Calculated properties

compound & space group & system & theory & remark & result & measured \\
\hline
magnesium zinc oxide MgZn₂O₃ & I-4m2 & +4.5% [001] uniaxial strain, lateral dimensions fixed & PBE+D3(BJ) & - & calculated bandgap energy 1.45 eV & MgZn2O3 (alloy, P63mc): band gap 3.99 eV (film, optical transmission) \\
NiAgAl & I4mm & - & DFT-PBEsol & - & c13 121.6 GPa; c33 175.4 GPa; c44 84.39 GPa; polarization-averaged intraband plasma energy 6.645 eV; Drude plasma frequency for light polarized in the basal plane 6.994 eV; c-axis Drude plasma frequency 5.885 eV & - \\
face-centered cubic Ir & - & +4.5% [001]/[110] shear strain & DFT-PBE & - & near-Fermi-level density of states (DOS, window half-width ≈ 0.2 eV) 0.973 states/eV per atom; avg. Fermi velocity vF 7.438 10⁵ m/s; polarization-averaged intraband plasma energy 10.39 eV; directionally averaged resistivity–mean free path product 3.730 10⁻¹⁶ Ω m²; elastic strain energy 23.96 meV atom⁻¹; stress in shear 11.77 GPa & Ir (Fm-3m): product of resistivity and mean free path 3.8 10⁻¹⁶ Ω m² (film, 295 K, by Fuchs' model, Fuchs-Sondheimer fit of resistivity against thickness) \\
α-Zr & P6₃/mmc & at p = 3 GPa & DFT-PBEsol & - & volume strain εV -2.904 % & - \\
TaIrRh2 & P4/mmm & - & DFT-PBE & - & near-Fermi-level density of states (DOS, window half-width ≈ 0.2 eV) 0.475 states/eV per atom; avg. Fermi velocity vF 5.472 10⁵ m/s & - \\
C1 Ca1 Se3 & R-3c & - & DFT-PBEsol & - & mean atomic volume 25.7 Å^3/atom & - \\
A15 V₃Pt & - & - & DFT-r2SCAN & - & near-Fermi-level density of states (DOS, window half-width ≈ 0.2 eV) 1.373 states/eV per atom & - \\
Ti2AlC MAX phase & P63/mmc & +1.5% biaxial strain in the (0001) plane & DFT (LDA) & - & near-Fermi-level density of states (DOS, window half-width ≈ 0.2 eV) 0.329 states/eV per atom & - \\
titanium molybdenum nitride TiMoN₂ & P-6m2 & at the lattice parameters of HfMoN₂ & DFT-PBEsol & doubtful & resistivity ρ at 300 K 122.7 μΩ-cm & - \\
ZnHgSeTe & R3m & - & DFT-PBEsol & without LO-TO splitting & highest Γ-point phonon frequency 175 1/cm & - \\
As1 B2 N1 & P-4m2 & - & DFT-r2SCAN & - & mean atomic volume 9.6 Å^3/atom & - \\
KYS2 & R-3m & - & HSE06@PBE & - & calculated bandgap energy 3.36 eV & KYS2 (R-3m): band gap 4.01 eV (doped, band edge in photoluminescence excitation) \\